formula, space group, system, theory, remark, result, observed
In2AlTeSe2, Cm, -, HSE06+D3, -, "calculated direct gap E_g,dir 1.561 eV", -
C8H8ClNO6, P-1, under 4 GPa, HSEsol, -, "calculated direct gap E_g,dir 3.805 eV", -
ZnInPO, Pmc2_1, "uniaxially strained by -2.25% along [100], zero transverse strain", DFT-HSE06, doubtful, "calculated direct gap E_g,dir 0.414 eV", -
Zn3SiS2F6, P-3m1, -, CAM-B3LYP, -, "calculated direct gap E_g,dir 7.711 eV", -
AgInSe2, P42/m, +1% uniaxial strain along [100], LAK, -, "calculated direct gap E_g,dir 2.921 eV", "unstrained AgInSe2 (chalcopyrite, I-42d): band gap 1.24 eV (300 K)"
GeSe2, I-42d, +0.8% (001) biaxial strain, DD-r²SCANH, -, "calculated direct gap E_g,dir 3.163 eV", unstrained GeSe2 (P21/c): band gap 2.5 eV (crystalline)
CsInSe3, Cc, -, DFT-PBEsol, -, "calculated direct gap E_g,dir 1.487 eV", -
Na4MgSi2Se6, C2, uniaxially strained by -3% along [100], DFT-HSE06, -, "calculated direct gap E_g,dir 3.718 eV; E_strain 4.282 meV atom⁻¹; uniaxial tensile stress (negative in compression) -1.801 GPa", unstrained Na4MgSi2Se6 (C2): band gap 2.85 eV (UV-vis-NIR diffuse reflectance)
B6NP5, Pmm2, -1.5% (001) biaxial strain, DFT-HSE06, -, "calculated direct gap E_g,dir 1.768 eV; median of the optical transition energies 7.630 eV; E_strain 6.879 meV atom⁻¹; mean in-plane stress (negative in compression) -6.981 GPa", -
Li2MoTe4, I-42m, -, DFT-HSE06, -, "calculated direct gap E_g,dir 1.072 eV", -
CdO, F-43m, -, DFT-HSE06, -, "calculated direct gap E_g,dir 0.994 eV; E − E_WZ 15.28 meV atom⁻¹", CdO (Fm-3m): smallest direct gap 2.28 eV
Ba2ScTaO6, P4/mmm, -, DFT (LDA), -, "calculated direct gap E_g,dir 1.101 eV", "Ba2ScTaO6 (Fm-3m): band gap 4.66 eV (powder, diffuse reflectance)"
Ba2SnO2S2, P21/m, -, LAK, -, "calculated direct gap E_g,dir 3.078 eV", -
CuGaSnSe4, I-4, -, DFT-HSE06, -, "calculated direct gap E_g,dir 1.583 eV; direction-averaged hole mass m_h (harmonic mean) 0.416 m_e", -
BeAg2PbSe4, I-4, -, DFT-HSE06, -, "calculated direct gap E_g,dir 0.630 eV", -
BaSrInVO6, F-43m, using the BaSrCoVO6 cell parameters, DFT-HSE06, -, "calculated direct gap E_g,dir 3.691 eV", -
KIrS2, P-3m1, -, evGW0@PBEsol, -, "calculated direct gap E_g,dir 2.246 eV", -
Ga2InPAs2, P3m1, +1.5% (0001) biaxial strain, DFT-HSE06, -, "calculated direct gap E_g,dir 0.897 eV; E_strain 5.413 meV atom⁻¹; mean in-plane stress (negative in compression) 2.114 GPa", -
Zr2Pt2S7Se, Cm, under 4 GPa, HSE12s, -, "calculated direct gap E_g,dir 1.657 eV", -
ICl3, P-1, -, HSE06+D3, -, "calculated direct gap E_g,dir 2.997 eV; direction-averaged hole mass m_h (harmonic mean) 2.252 m_e", -
NaTaF6, Fm-3m, +2% biaxial strain in the (111) plane, DFT-HSE06, -, "calculated direct gap E_g,dir 8.587 eV; E_strain 0.658 meV atom⁻¹; mean in-plane stress (negative in compression) 0.436 GPa", -
C8H26Al2N4, P-1, "(001) in-plane biaxial strain of +2%, no out-of-plane cell relaxation", HSE06+D3, -, "calculated direct gap E_g,dir 5.093 eV", -
C6H4BrNO, P2_1/c, under 2 GPa, HSE06+D3, -, "calculated direct gap E_g,dir 4.030 eV; direction-averaged hole mass m_h (harmonic mean) 3.024 m_e", -
C2Cl4N3P, Cmcm, "uniaxially strained by -3% along [001], zero transverse strain", r²SCAN+D3(BJ), -, "calculated direct gap E_g,dir 3.980 eV", -
C5H6O2, P2_1/c, under 3 GPa, HSE06+D3(BJ), -, "calculated direct gap E_g,dir 3.889 eV", -
MgZn3STe3, Amm2, uniaxially strained by +1% along [100], AM05, -, "calculated direct gap E_g,dir 0.518 eV", -
CuInSi2O6, R3, -, DFT (LDA), -, "calculated direct gap E_g,dir 0.567 eV", -
La2Sb4O8BrCl, I4/mmm, -, DFT-HSE06, -, "calculated direct gap E_g,dir 2.558 eV", -
GaSe2, P1, -, AM05, -, "calculated direct gap E_g,dir 0.602 eV", -
Ba2ZnAsBi, P21/m, -1% biaxial strain in the (010) plane, DFT-HSE06, -, "calculated direct gap E_g,dir 0.837 eV; E_strain 1.356 meV atom⁻¹; mean in-plane stress (negative in compression) -0.543 GPa", -
SiH3Br, Cmc21, -, HSE06+D3, -, "calculated direct gap E_g,dir 6.162 eV; direction-averaged hole mass m_h (harmonic mean) 1.550 m_e", -
CsInMo2O8, P-3m1, -, RS-DDH, -, "calculated direct gap E_g,dir 7.443 eV", -